With PBE, we obtain for BaHfS3 (space group Pm-3m, cubic) an enthalpy of formation of -1.83 eV per atom. Calculations on Co11Ti5 (space group P4mm, tetragonal) (ε_biax = +1.6% in the (100) plane) with PET-OMat-S (machine-learned potential) yield a volume of 12.1 Å^3/atom. Calculations on Fe3AlGe (space group Pm-3m) with LDA yield a magnetization M of 1.07 μB per atom. With PBEsol, we obtain for TaSiCSn (space group Pmm2) an electronic DOS in a window of about ±0.2 eV centered on the Fermi energy of 0.622 states/eV per atom. Calculations on rutile TiO2 (space group P42/mnm) (-1.5% uniaxial strain along [001]) with HSE06 yield a theoretical band gap of 3.43 eV. Measurements on unstrained TiO2 (rutile, P42/mnm) find a band gap of 3.0 eV. With PBEsol, we obtain for ScGaO3 (space group R32) a Hill shear modulus of 84.00 GPa, a Young's modulus (Voigt–Reuss–Hill average) of 221.3 GPa, an elastic stiffness constant C11 of 339.7 GPa, an elastic stiffness constant C12 of 163.1 GPa and an elastic stiffness constant C13 of 132.8 GPa. With PBE, we obtain for HfNbO8Zr2 (space group Pmm2, orthorhombic) an a of 3.600 Å, a b-axis lattice constant of 3.600 Å, a lattice constant c of 10.43 Å, a crystal density of 7.149 g cm⁻³, an average nearest-neighbour interatomic distance of 2.065 Å and a minimum first-shell coordination distance d_min of O of 2.045 Å. With PBEsol, we obtain for wurtzite AlP (1.5 GPa) a lowest zone-centre optic mode frequency (negative when imaginary) of 94.75 cm^-1 and a direction-averaged optical dielectric constant of 8.396. Experiment gives AlP (zinc-blende, F-43m) at ambient pressure an electronic permittivity of 7.5. Calculations on ordered Ba0.5Sr0.5WO4 (space group I-4, tetragonal) (ε_biax = +2.25% in the (001) plane) with PBEsol yield an a of 5.646 Å, a lattice constant c of 11.94 Å, a crystal density of 6.288 g cm⁻³, an average nearest-neighbour interatomic distance of 1.936 Å, a minimum first-shell coordination distance d_min of O of 1.796 Å and a longest O bond length in the first coordination shell of 1.799 Å. Calculations on Al4W (space group Cm, monoclinic) (ε_biax = +1% in the (010) plane) with PBE (remark: doubtful) yield an electronic DOS in a window of about ±0.4 eV centered on the Fermi energy of 0.286 states/eV per atom. With PBE, we obtain for Cu3P4Zn3 (space group P-43m, cubic) a volume of 16.9 Å^3/atom. Calculations on ordered Cd0.5Zn0.5Sb2 (space group F222, orthorhombic) with r2SCAN yield a lowest zone-centre optic mode frequency (negative when imaginary) of 36.32 cm^-1. With LDA, we obtain for ordered W0.25Mo0.75SSe (space group Cm, monoclinic) (remark: doubtful) an electron band mass of 0.54 m₀. With PBE0, we obtain for Cd5HgS5Se (space group P31m, trigonal) a theoretical smallest direct gap of 2.473 eV. Calculations on ordered PbHf0.5Ti0.5O3 (space group Fm-3m, cubic) with rSCAN yield an electron band mass of 0.84 m₀. Calculations on W2Mo2SSe7 (space group Pm) (+3% biaxial strain in the (001) plane) with GFN1-xTB (tight binding) (remark: doubtful: it relaxed to a cell whose proportions differ from the given one's by over 8%) yield a theoretical band gap of 0.72 eV. Calculations on Al2S3 (space group R-3c, rhombohedral) (ε_biax = +1.5% in the (0001) plane) with PBE yield an energy difference ΔE with respect to the unstrained lattice of 4.924 meV atom⁻¹ and a mean biaxial stress (tension positive) of 2.990 GPa. Calculations on InAlSbAs (space group Pmm2) (on the lattice of InGaSbAs) with PBE yield a compression modulus of 47 GPa. Calculations on ordered Na0.5Li0.5NiO2 (space group C2/m, monoclinic) (ε_biax = +1% in the (001) plane) with PET-OMat-S (machine-learned potential) yield an energy difference ΔE with respect to the unstrained lattice of 1.426 meV atom⁻¹ and a mean biaxial stress (tension positive) of 2.383 GPa. Calculations on Ag3Cr2NiO6 (space group C2/m, monoclinic) with PBE+U yield a largest atomic spin magnetic moment of 2.930 Bohr magnetons. With r2SCAN, we obtain for CF2Sc2 (space group P-3m1, trigonal) an electron band mass of 0.65 m₀. With PBE+D3(BJ), we obtain for ordered BiSbS0.5Te2.5 (space group Pm, monoclinic) (uniaxial strain ε = +1.5% along [100]) an energy difference ΔE with respect to the unstrained lattice of 1.044 meV atom⁻¹ and a σ_uniaxial (tensile > 0) of 0.714 GPa. With LDA, we obtain for Pb4S3SnTe2 (space group I4mm, tetragonal) (ε_biax = +3% in the (001) plane) a strain perpendicular to the (001) plane of -0.668 %. With PBE+D3(BJ), we obtain for Al3B5N4P4 (space group Cm) (-4.5% uniaxial strain along [100], other dimensions held) an electronic DOS in a window of about ±0.4 eV centered on the Fermi energy of 0.136 states/eV per atom, an energy difference ΔE with respect to the unstrained lattice of 13.03 meV atom⁻¹ and a σ_uniaxial (tensile > 0) of -7.971 GPa. With PBEsol, we obtain for FeSn2 (space group Fmmm, orthorhombic) (+2% [001] uniaxial strain, lateral dimensions fixed) a magnetization M of 0.00 μB per atom. Calculations on vacancy-ordered double perovskite Cs2TeCl6 (space group Fm-3m) with HSE06@PBE yield a theoretical band gap of 3.42 eV. When Cs2TeCl6 (Fm-3m) is measured, the optical gap is 2.51 eV (powder, optical absorption edge). Calculations on GeLiO5Ta (space group C2/c, monoclinic) (+2.4% [010] uniaxial strain, lateral dimensions fixed) with PBE (remark: doubtful) yield an orientationally averaged effective hole mass (harmonic average) of 3.443 m₀. With LDA, we obtain for ordered Ge0.5Si2.5N4 (space group Pm, monoclinic) ([010], [001] shear strain component = +2.25%) a theoretical smallest direct gap of 4.178 eV. With PBE, we obtain for AlS6Ti2Tl (space group Pmm2, orthorhombic) (remark: doubtful: it relaxed to a cell whose proportions differ from the given one's by over 8%) a lowest zone-centre optic mode frequency (negative when imaginary) of 31.87 cm^-1. With r2SCAN, we obtain for O2Th (space group Pnma, orthorhombic) a volume of 13.7 Å^3/atom. Experimentally, O2Th (Fm-3m) has a volume of 14.63 Å³/atom (diffraction). Calculations on Na2O2Zn (space group P2_1/c, monoclinic) with HSE06@PBE yield a theoretical smallest direct gap of 3.051 eV. With GLLB-SC, we obtain for a sheet of GeSSe (on the lattice of SnSSe) a theoretical smallest direct gap of 1.338 eV.